| formula | space group | case | functional | remark | formation energy from the elements [eV atom⁻¹] | experiment |
|---|---|---|---|---|---|---|
| orthorhombic VWNi8 | Pmmm | SL with (m, n) = (1, 1) | MACE-MPA-0 (machine-learned potential) | - | -0.06 | - |
| orthorhombic BaAg2Al | Cmcm | - | PBEsol | - | -0.21 | - |
| monoclinic gallium vanadate (GaVO4) | P2/c | - | r2SCAN | - | -2.33 | - |
| monoclinic Nb2S3 | P2_1/m | - | HSE06 | - | -1.23 | - |
| orthorhombic Co3Ni3Cu2 | Pmn2_1 | SL with (m, n) = (2, 2) | r2SCAN | doubtful: it includes the strain energy of another functional's geometry | 0.08 | - |
| orthorhombic Rh6CoNi | Pmma | SL with (m, n) = (2, 2) | MACE-MPA-0 (machine-learned potential) | - | 0.04 | - |
| monoclinic CsRbCu2SSe | Cm | SL with (m, n) = (2, 2) | PBEsol | - | -0.71 | - |
| trigonal HfTiBr6 | P-31m | - | HSE06+D3(BJ) | doubtful: it includes the strain energy of another functional's geometry | -1.68 | - |
| tetragonal yttrium platinum borocarbide (YPt2B2C) | I4/mmm | - | PBEsol | - | -0.65 | - |
| monoclinic KRbGd2Se2S2 | P2/m | SL with (m, n) = (1, 1) | PBEsol | - | -1.82 | - |
| hexagonal Pd2Te | P6_3/mmc | - | optPBE-vdW | - | -0.20 | - |
| trigonal Pt2Ag | P-3m1 | - | revTPSS | - | 0.00 | - |
| cubic titanium trialuminide | - | - | r2SCAN | - | -0.42 | TiAl3 (DO22, I4/mmm): formation enthalpy -146.4 kJ/mol (298 K) |
| tetragonal Pt4Ag2InGa | P4/mmm | SL with (m, n) = (1, 1) | SCAN | doubtful: it includes the strain energy of another functional's geometry | -0.34 | - |
| VPd2 | Immm | - | PET-MAD-S 1.6 (machine-learned potential) | - | -0.27 | - |
| TiNbC | P3m1 | 1 + 1 superlattice | r2SCAN | - | -0.67 | - |
| cubic TaNbCo4 | F-43m | SL with (m, n) = (1, 1) | AM05 | doubtful: it includes the strain energy of another functional's geometry | -0.27 | - |
| orthorhombic PdSn4 | Ccce | - | PET-MAD-S 1.6 (machine-learned potential) | - | -0.15 | formation enthalpy -135 kJ/mol |
| tetragonal Y2RuZnB | P4/mmm | - | MACE-MPA-0 (machine-learned potential) | - | -0.27 | - |
| NiSiGe | P4/mmm | 2 + 2 superlattice | SevenNet-0 (machine-learned potential) | - | -0.30 | - |
| hexagonal NbIr3 | P6_3/mmc | - | HSE06 | doubtful: it includes the strain energy of another functional's geometry | -0.78 | - |
| rhombohedral Ca4Co3Ir3Pb2 | R-3m | SL with (m, n) = (1, 1) | r2SCAN | doubtful: it includes the strain energy of another functional's geometry | -0.11 | - |
| NbVCrAl | Ama2 | - | SevenNet-0 (machine-learned potential) | - | -0.15 | - |
| trigonal Cs2MoBr6 | P-3m1 | - | r2SCAN | - | -1.49 | - |